Calculated properties

Crystal & Space group & Case & Functional & Remark & Result & measured \\
\hline
C7H9N & No. 15 & - & r2SCAN+D3(BJ) & - & calculated direct band gap 4.145 eV & - \\
SbPbF7 & No. 2 & - & HISS & - & calculated direct band gap 6.308 eV; mh* (harmonic average over directions) 2.931 m₀ & - \\
Mg5STe4 & Imm2 & - & GW (G₀W₀@r2SCAN) & - & calculated direct band gap 3.630 eV & - \\
In3Ga4P4As3 & R3m & -3% biaxial strain in the (0001) plane & HSE06 hybrid DFT & doubtful: the cell may not be fully relaxed & calculated direct band gap 0.982 eV & - \\
SnBa4Ge3O12 & No. 1 & (001) in-plane biaxial strain of +2% & r2SCAN0 & - & calculated direct band gap 5.834 eV & - \\
Hf3Sr4O10 & No. 139 & at 5 GPa & HSE06 hybrid DFT & - & calculated direct band gap 5.557 eV & - \\
ZnO & P3m1 & +2.4% uniaxial strain along [11-20], other dimensions held & r2SCAN meta-GGA & - & calculated direct band gap 1.097 eV & unstrained ZnO (P63mc): band gap = 3.37 eV (300 K) \\
barium magnesium fluoride & No. 63 & +1% [010] uniaxial strain & TASK & - & calculated direct band gap 10.44 eV & unstrained BaMgF4 (Cmc21): optical gap = 9.5 eV (absorption onset from transmission and excitation spectra) \\
PbZrMg2O6 & No. 146 & +3% biaxial strain in (0001), no Poisson relaxation & SCAN & - & calculated direct band gap 2.388 eV & - \\
C14H14PtO16 & No. 2 & - & DD-r2SCANH & - & calculated direct band gap 4.478 eV & - \\
CdMgSe2 & No. 122 & - & DFT-LDA & - & calculated direct band gap 1.299 eV & - \\
Hg4Cd2Se3S3 & No. 1 & (010) in-plane biaxial strain of +2% & r2SCAN meta-GGA & doubtful: the gap is so narrow that the bands may be crossed or inverted & calculated direct band gap 0.039 eV & - \\
GaIn3Se3S & No. 160 & [11-20], [0001] shear strain component = +2.4% & HSE06+D3(BJ) & - & calculated direct band gap 1.285 eV & - \\
SnBe2SiP4 & No. 82 & - & MS0 & - & calculated direct band gap 1.801 eV & - \\
calcium pyrotantalate & No. 227 & +1% [110] uniaxial strain & r2SCAN meta-GGA & - & calculated direct band gap 2.689 eV & - \\
AgRb2Br7 & No. 139 & - & HSE06 hybrid DFT & - & calculated direct band gap 1.286 eV; mh* (harmonic average over directions) 0.557 m₀ & - \\